TaMo2B2 (P4/mbm) / PBEsol / energy of formation -0.51 eV per atom
Rh4Cr3 (C2/m) / MACE-MPA-0 (machine-learned potential) / energy of formation -0.02 eV per atom
Au3Lu (Pmmn) / PET-OMat-S (machine-learned potential) / energy of formation -0.74 eV per atom
SrBe2P2 (I4/mmm) / r2SCAN / energy of formation -0.84 eV per atom
zirconium ditelluride (C2/m) / optB88-vdW (remark: doubtful: it includes the strain energy of another functional's geometry) / energy of formation -0.84 eV per atom [measured: ZrTe2 (P-3m1): formation enthalpy -294.1 kJ/mol (powder, 298.15 K, fluorine combustion calorimetry)]
Ni3Ge (I4/mmm) / r2SCAN / energy of formation -0.20 eV per atom [measured: Ni3Ge (Pm-3m): formation enthalpy -117 kJ/mol]
Al5Rh2 (P6_3/mmc) / rev-vdW-DF2 (remark: doubtful: it includes the strain energy of another functional's geometry) / energy of formation -0.67 eV per atom
PdVS2 (P-6m2) / HSE06 (remark: doubtful: it includes the strain energy of another functional's geometry) / energy of formation -0.86 eV per atom
PdNi3FeZr (R3m) / r2SCAN / energy of formation -0.26 eV per atom
Cu3Ta2O8 (P-1) / HSE06 (remark: not the ground state) / energy of formation -1.91 eV per atom
LiH3O2 (C2/m) / PBEsol+D3 (remark: doubtful: it includes the strain energy of another functional's geometry) / energy of formation -1.48 eV per atom [measured: formation enthalpy -188.77 kcal/mol (single crystal, 298 K)]
SrGaSi (P-6m2) / PBEsol / energy of formation -0.51 eV per atom
CoFeMn2 (I-4m2) / HSE06 (remark: doubtful: it includes the strain energy of another functional's geometry) / energy of formation 0.67 eV per atom
Sn4S5 (I4/m) / HSE06 (remark: doubtful: it includes the strain energy of another functional's geometry) / energy of formation -0.31 eV per atom
Al2CuCoRu2 (P4/mmm) / r2SCAN+rVV10 / energy of formation -0.23 eV per atom
GaNa4I5 (C2/m) / PET-OMat-S (machine-learned potential) / energy of formation -1.19 eV per atom
La6LuYO2 (Pmma) / r2SCAN / energy of formation -1.24 eV per atom
Co2NbTe3 (P2_1/m) / rVV10 / energy of formation -0.21 eV per atom
Ga2MgSiN4 (I-42m) / LDA (remark: doubtful: it includes the strain energy of another functional's geometry) / energy of formation -1.14 eV per atom
Mo2W3V3 (Immm) / r2SCAN+SOC (remark: doubtful: it includes the strain energy of another functional's geometry) / energy of formation -0.09 eV per atom
HfZrTiSe6 (Cm) / r2SCAN+rVV10 (remark: doubtful: it includes the strain energy of another functional's geometry) / energy of formation -1.46 eV per atom
SnFeNbLi (F-43m) / r2SCAN+rVV10 (remark: doubtful: it includes the strain energy of another functional's geometry) / energy of formation -0.13 eV per atom
Y2ScGaN4 (C2/m) / MACE-MPA-0+D3(BJ) (machine-learned potential) / energy of formation -1.41 eV per atom
Na2LiBa3SbBi2 (Amm2) / PBEsol / energy of formation -0.83 eV per atom